Crystal, Symmetry, System, Method, Remark, Result, experimental value
Y2PtAl3, R-3m, -, LDA, -, volume 18.4 Å³ per atom, -
RbHg4P2Bi, R-3m, -, PET-MAD-S 1.6 (machine-learned potential), -, elastic constant C44 13.22 GPa; Poisson's ratio (Hill average) 0.298; longitudinal speed of sound in a polycrystal 2.713 km/s; transverse speed of sound in a polycrystal 1.454 km/s; elastic Debye temperature 157.5 K, -
2H-AlP, -, under an applied pressure of 2 GPa, r2SCAN, -, change in volume -2.085 %, -
BaSrCa2Sb2O, I4mm, -, PBEsol, -, energy of formation -1.70 eV per atom, -
LaInSe2, P2_1/m, -, PBEsol, -, lowest optical phonon at the zone centre (negative if imaginary) 51.89 cm⁻¹, -
Pb2MgSSe2, Imm2, -, PBEsol, -, hole mass (harmonic mean over directions) 0.210 m_e; shear modulus (Hill average) 27.01 GPa; Young's modulus (Hill average) 70.15 GPa; Poisson's ratio (Hill average) 0.298; longitudinal speed of sound in a polycrystal 3.665 km/s, -
α-Ta, -, +2% uniaxial deformation along [001], LDA, -, "density of states within about 0.2 eV of the Fermi level 1.310 states/eV per atom; mean Fermi velocity 6.188 10⁵ m/s; energy relative to the unstrained cell 3.601 meV/atom; uniaxial stress, positive in tension 3.371 GPa; Drude plasma energy (mean over directions) 8.928 eV; Drude plasma energy (in the basal plane) 9.024 eV", unstrained Ta (Im-3m): plasma energy 6.2 eV
Sb3Se2, R-3m, biaxially strained by -2.4% in the (0001) plane, HSE06, -, volume 27.3 Å³ per atom, -
Ag2ZnSnS4, Pc, -0.75% biaxial strain in the (001) plane, HISS+SOC, -, "calculated smallest direct gap 2.445 eV; energy relative to the unstrained cell 0.707 meV/atom; mean in-plane stress, positive in tension -0.656 GPa", -
Cs2NaRhF6, Fm-3m, "+4.5% biaxial strain in the (001) plane, other dimensions held", r2SCAN, without LO-TO splitting, top optical phonon 489 cm⁻¹, -
HfZrRh2As2, R3m, -, PBEsol, -, energy of formation -1.01 eV per atom, -
LiAgZnSiSe4, I-4, -, HISS+SOC, -, calculated band gap 2.58 eV, -
MgAg2SnSe4, I-42m, -, r2SCAN, without LO-TO splitting, top optical phonon 280 cm⁻¹, -
Cu2In, Cmcm, +0.5% biaxial strain in the (001) plane, HSE06, -, lowest optical phonon at the zone centre (negative if imaginary) 72.09 cm⁻¹, -
Hf2ZrSnSe8, P3m1, -, M08-SO, -, calculated band gap 2.93 eV, -
Sc4Te5Se, C2, -, PBEsol, doubtful: the gap is so narrow that the bands may be inverted, hole mass (harmonic mean over directions) 0.137 m_e, -
γ′-TiNi3, -, -, BEEF-vdW, -, volume 11.9 Å³ per atom, TiNi3 (P63/mmc): volume 11.67 Å³/atom (diffraction)
NiSn, P6_3/mmc, -, HSE06, -, density of states within about 0.2 eV of the Fermi level 0.387 states/eV per atom; mean Fermi velocity 9.613 10⁵ m/s, -
CoPd3Si8, Pm-3m, -, r2SCAN, -, volume 14.9 Å³ per atom, -
Cu2CdSiSeTe3, Cm, -, PET-MAD-S 1.6 (machine-learned potential), -, lowest optical phonon at the zone centre (negative if imaginary) 45.99 cm⁻¹, -
Sc2Se, P6_3mc, -, HSE06, without LO-TO splitting, top optical phonon 241 cm⁻¹, -
CsInS2, R-3m, -, DD-r²SCANH, -, calculated band gap 3.36 eV, -
CaIrSn, P4/nmm, under an applied pressure of 6 GPa, HSE06, -, volume 21.5 Å³ per atom, -
Y3Fe2Zn, P4/mmm, -, HSE06, doubtful, elastic constant C44 47.84 GPa; Poisson's ratio (Hill average) 0.223; longitudinal speed of sound in a polycrystal 4.622 km/s; transverse speed of sound in a polycrystal 2.759 km/s; elastic Debye temperature 319.5 K, -